DFT results

Compound, Symmetry, Case, Functional, ΔEf [eV/atom], expt.
ScAuGe, P6₃mc, -, LDA, -0.83, -
MgAl2SiN4, Pmn21, -, r2SCAN, -1.50, -
ZrCuSn, Pnma, -, r2SCAN, -0.43, -
C₃N₃F₃, C2/c, -, r²SCAN+D4, -0.68, -
ZnWO4, P2/c, -, r2SCAN, -2.14, "formation enthalpy = -1231 kJ/mol (298 K, Kubaschewski's thermochemical tables)"
CeY₄S₇, Cm, -, r2SCAN, -2.42, -
cuprite (Cu₂O), -, -, r2SCAN, -0.49, "formation enthalpy = -166.7 kJ/mol (cubic, 298 K)"
Mg2HgTe3, Cc, -, HSE06, -0.78, -
ZrSnO₄, Cmmm, -, HSE06, -2.61, -
LaPtCuGe₂, P4/nmm, -, r2SCAN, -0.83, -
stannite CuZn₂InS₄, I4̄2m, -, r2SCAN, -0.81, -
Fe₃CoAl₄, P4/mmm, -, r2SCAN, -0.30, -
Pd3S8, R-3, -, r2SCAN, -0.23, -
CdCr₂Te₄, Fd3̄m, -, r2SCAN, -0.49, -
Th₂NiC₂, I4/mmm, -, r2SCAN, -0.46, -
ordered K₀.₂Na₀.₈Cl, R3̄m, -, r²SCAN+rVV10, -2.17, -
Bi₂O₃, P3̄m1, -, r2SCAN, -1.18, "Bi2O3 (monoclinic, P21/c): formation enthalpy = -574 kJ/mol, or -1.19 eV/atom (298 K)"
KMn2N2, I4/mmm, -, r2SCAN, -0.44, -
ZrWN2, P4/mmm, -, r2SCAN, -0.84, -
chalcophanite (ZnMn₃O₇·3H₂O), -, -, r²SCAN+U+rVV10, -1.50, -
NbV₃O₈, Cm, -, r²SCAN+U, -2.62, -
CaPb, P4/mmm, -, r²SCAN+rVV10, -0.67, formation enthalpy = -28.6 kcal/mol (298 K)
NbFeB, Cmcm, -, r2SCAN, -0.52, -
PbSiO4, I-4, -, r2SCAN, -1.77, -
CaZn2N2, P-3m1, -, r²SCANh, -0.55, -
CaCo2GeN, Cmcm, -, r2SCAN, -0.51, -
BaP₂, P2₁/c, -, r2SCAN, -1.00, -
CdAlSbTe, R3m, -, r²SCAN+rVV10, -0.18, -
Nb₃VO₈, Cm, -, HSE06, -2.68, -
Ni2PtAl3, P4/mmm, -, r2SCAN, -0.77, -
LiTa₃O₈, Pma2, spin-unpolarized, r²SCANh, -3.02, -
Sc₇Rh₂Se₂, Imm2, -, r²SCAN+rVV10, -1.09, -